Calculated properties

1. LiNbO3 [P63]: DFT (PBEsol) (remark: without LO-TO splitting) ω_max(Γ) 840 cm-1 [lab value: LiNbO3 (R-3): highest zone-centre phonon = 738 cm⁻¹ (powder, Raman scattering)]
2. wurtzite BN, -1.6% biaxial strain in the (11-20) plane: DFT (PBEsol) ε⊥ (normal to the (11-20) plane) 0.372 %
3. ZrGeC2 [R3m, No. 160]: HSE06@PBE theoretical energy gap 1.97 eV
4. YTe [P-6m2, No. 187]: DFT (PBE) theoretical energy gap 0.00 eV [lab value: YTe (Fm-3m): band gap = 0 eV (a metal, no gap)]
5. TiNi [P4/nmm, No. 129]: r2SCAN meta-GGA V/N 13.5 Å3/atom [lab value: TiNi (P21/m): volume = 13.69 Å³/atom (diffraction)]
6. fluorite-type SrBr2: RPBE theoretical energy gap 4.41 eV
7. B2 MgTl [Pm-3m, No. 221]: DFT (PBEsol) unit-cell parameter a 3.617 Å, crystal density 8.022 g/cm³, mean nearest-neighbour (NN) spacing 3.133 Å [lab value: a = 3.64 Å (cP2)]
8. rock-salt CaTe [Fm-3m], at 4 GPa: DFT (PBEsol) (remark: without LO-TO splitting) ω_max(Γ) 192 cm-1
9. Cu2SiO3 [Cmc21, No. 36]: DFT (PBEsol) (remark: without LO-TO splitting) ω_max(Γ) 1020 cm-1
10. wurtzite ZnS [P63mc, No. 186]: GW (G0W0@PBEsol) theoretical lowest direct bandgap 3.409 eV [lab value: band gap = 3.91 eV (2H, 2 K, gap at Gamma)]
11. β-BaCu2S2, +1% biaxial strain in the (001) plane: DFT (PBEsol) energy relative to the unstrained structure 1.380 meV per atom, avg. in-plane stress (+ = tension) 1.278 GPa
12. L12 ScPd3 [Pm-3m]: DFT (PBEsol) λe-ph 0.247, electron MFP at 300 K 14.67 nm
13. SnGeSSe [R3m, No. 160], +3% biaxial strain in the (0001) plane: DFT (PBEsol) unit-cell parameter a 4.098 Å, lattice parameter c 19.25 Å, crystal density 5.379 g/cm³, mean nearest-neighbour (NN) spacing 2.770 Å, shortest Sn–neighbor distance in the first coordination shell 2.789 Å, largest Sn–ligand distance in the first coordination shell 3.061 Å
14. L12 NbRh3: PET-OMAD-S (machine-learned potential) longitudinal sound velocity vl (polycrystalline) 6.143 km s⁻¹, shear sound speed (polycrystalline) 3.520 km s⁻¹, elastic Debye temperature θD 480.9 K
15. Ba2NBr [R-3m]: SevenNet-l3i5 (machine-learned potential) formation enthalpy -1.27 eV per atom
16. CaF2 [Fm-3m], -2% biaxial strain in the (001) plane: DFT (PBEsol) frequency of the lowest Γ-point optical mode (negative values denote imaginary frequencies) 271.2 cm-1, Tr(κL)/3 at 300 K 11.86 W m-1 K-1, κL (⊥ c, 300 K) 11.90 W m-1 K-1, lattice thermal conductivity in the c direction at 300 K 11.78 W m-1 K-1, lattice thermal conductivity (κxx + κyy + κzz)/3 at 300 K with one isotope per element 11.94 W m-1 K-1 [lab value: unstrained CaF2 (Fm-3m): thermal conductivity = 9.71 W/(m K) (298 K), thermal conductivity = 9.7 W/(m K) (295 K, two-strip method), thermal conductivity = 10.1 W/(m K) (300 K)]